Simulation summary

r2SCAN+U run on FeO (Pm-3n) finished: maximum local magnetic moment = 3.31 μ_B, saturation magnetization = 0.00 T [experiment: FeO (Fm-3m): ordered moment = 4.03 μB (for Fe, for the composition Fe₀.₉₉O, at 8 K, by neutron diffraction, on a powder)]
PBE0 run on RbLu(CO3)2 (P2_1/m) finished: calculated smallest direct gap = 6.76 eV, density = 4.48 g/cm^3
r2SCAN+U run on Cs2CdCoO4 (P2_1/m) finished: total magnetic moment per atom = 0.00 μ_B/atom
DFT-HSE06 run on K2ZnSiS4 (I-4) finished: total magnetic moment per atom = 0.00 μ_B/atom
r2SCAN+rVV10 run on MnUO4(CO3) (P2) finished: heat of formation = -2.33 eV per atom
DFT-r2SCAN run on AcInNb2O7 (Amm2) finished: density = 6.19 g/cm^3, energy relative to the most stable decomposition products = 77 meV/atom, E_coh = 6.36 eV per atom
r2SCAN+rVV10 run on Na2CrF4 (P21/c) finished: calculated smallest direct gap = 2.11 eV
r2SCAN+rVV10 run on Rb2PdBr5 (P4/mmm) finished: heat of formation = -1.22 eV per atom
DFT-r2SCAN run on UFeAl (Cmcm) finished: calculated energy gap = 0.00 eV
DFT-r2SCAN run on CuGeO3 (P21/c) (remark: the magnetic order is undecided) finished: maximum local magnetic moment = 0.67 μ_B, saturation magnetization = 0.00 T, magnetic energy difference ΔE = E_other − E_FM (lowest-energy other order) = -1 meV per magnetic atom
DFT-r2SCAN run on CsInBr3 (Fm-3m) finished: mean atomic volume = 38.3 A^3/atom
DFT-r2SCAN run on RbCuCl2F (C2/c) finished: heat of formation = -1.69 eV per atom
DFT-r2SCAN run on GdHg7 (Fm-3m) finished: total magnetic moment per atom = 1.08 μ_B/atom
DFT-r2SCAN run on zinc molybdate (F-43m) finished: energy relative to the most stable decomposition products = 44 meV/atom
DFT-HSE06 run on Cs3Lu5Sb6 (F222) finished: calculated smallest direct gap = 1.01 eV, calculated band gap including spin-orbit coupling = 1.01 eV
r2SCAN+U run on KCo2F6 (P312) (remark: the magnetic order is undecided) finished: total magnetic moment per atom = 0.78 μ_B/atom